{"compound": "monoclinic Cu24As7PoS31I", "space_group": "#8", "method": "r2SCANh", "ΔE_f [eV per atom]": -0.28}
{"compound": "orthorhombic intermetallic TiPd", "space_group": "#62", "method": "r2SCAN", "elastic shear modulus [GPa]": 52, "E-modulus [GPa]": 141}
{"compound": "trigonal Li2Hf5B8 (lithium hafnium boride)", "space_group": "#164", "method": "PBEsol", "net magnetization [μB/atom]": 0.00}
{"compound": "tetragonal Sc4Mg3O6N2", "space_group": "#139", "method": "r2SCAN", "density ρ [g/cm3]": 3.81, "ΔE vs. competing phases [meV atom⁻¹]": 107, "cohesive energy [eV per atom]": 6.14}
{"compound": "ThTc3B2", "space_group": "P6/mmm", "system": "(11-22) surface", "method": "r2SCAN", "surface energy per unit area [J/m2]": 2.26}
{"compound": "rhombohedral Pb4SF6", "space_group": "#166", "method": "DD-r2SCANH with spin-orbit coupling", "calculated energy gap [eV]": 3.21}
{"compound": "Ba2ZrSe2S2", "space_group": "Pbam", "method": "HSE06", "calculated energy gap [eV]": 2.20}
{"compound": "Na2Si2O5", "space_group": "Pbcm", "method": "HSE06", "calculated energy gap [eV]": 6.21}
{"compound": "monoclinic GaIrV2O8 (gallium iridium vanadium oxide)", "space_group": "#12", "method": "r2SCAN+U", "ΔE_f [eV per atom]": -1.98}
{"compound": "monoclinic Nb2GaSi3 (niobium gallium silicide)", "space_group": "#5", "method": "r2SCAN", "ΔE_f [eV per atom]": -0.47}
{"compound": "orthorhombic BaPa2Re2N8 (barium protactinium rhenium nitride)", "space_group": "#51", "method": "r2SCAN+rVV10", "density ρ [g/cm3]": 9.04, "cohesive energy [eV per atom]": 6.44, "density of states at the Fermi energy [per eV per atom]": 0.26}
{"compound": "triclinic Ti3Si5O16", "space_group": "#1", "method": "r2SCANh", "ΔE_f [eV per atom]": -3.14}
{"compound": "trigonal AgTi3Se6 (silver titanium selenide)", "space_group": "#162", "system": "(0001) slab", "method": "r2SCAN", "work function Φ [eV]": 4.18}
{"compound": "Ca4N2Cl", "space_group": "R-3m", "method": "r2SCAN", "ΔE_f [eV per atom]": -1.43}
{"compound": "hexagonal NbSi2N4", "space_group": "#194", "method": "r2SCAN", "mean atomic volume [Å³ per atom]": 10.8}
{"compound": "cubic perovskite strontium germanate", "method": "r2SCAN", "ΔE_f [eV per atom]": -2.44}
{"compound": "tetragonal Hf5Bi2H4 (hafnium bismuth hydride)", "space_group": "#139", "method": "r2SCAN", "density ρ [g/cm3]": 11.47, "ΔE vs. competing phases [meV atom⁻¹]": 45, "cohesive energy [eV per atom]": 4.52, "density of states at the Fermi energy [per eV per atom]": 0.25}
{"compound": "orthorhombic BaTb2O4 (barium terbium oxide)", "space_group": "#62", "method": "r2SCAN", "particle elongation (Gibbs–Wulff construction)": 1.14, "Wulff shape flatness": 1.05, "percentage area of the main crystallographic form in the equilibrium habit [%]": 25, "Wulff-shape surface energy Σγ_hkl A_hkl/ΣA_hkl [J/m2]": 1.07, "E_f of a 5 nm nanoparticle [eV per atom]": -3.447, "sphericity of the equilibrium crystal shape": 0.93}
{"compound": "orthorhombic VMnP (vanadium manganese phosphide)", "space_group": "#62", "method": "r2SCAN+rVV10", "elastic shear modulus [GPa]": 119, "E-modulus [GPa]": 294}
{"compound": "MnRhBi3", "space_group": "Cmmm", "method": "r2SCAN+rVV10", "ΔE_f [eV per atom]": -0.16}
{"compound": "tetragonal CsTlTe2 (cesium thallium telluride)", "space_group": "#140", "method": "r2SCAN+rVV10", "density ρ [g/cm3]": 6.24, "ΔE vs. competing phases [meV atom⁻¹]": 11, "cohesive energy [eV per atom]": 2.73}
{"compound": "Zr3AlC2 MAX phase", "space_group": "P63/mmc", "system": "dilute O solute", "method": "r2SCAN", "ΔH_sol(O on C site) [eV]": -5.56, "E_sol(O_C) at the solubility limit [eV]": 0.23, "ΔV per O-for-C substitution [Å^3]": -4.4}
{"compound": "Ba2LaCu2Si2", "space_group": "R-3m", "method": "r2SCAN+rVV10", "compression modulus [GPa]": 30}
{"compound": "Cr3Si-type OsMo3", "method": "r2SCAN", "mean atomic volume [Å³ per atom]": 15.3, "lab value": "volume 15.33 Å³/atom (diffraction)"}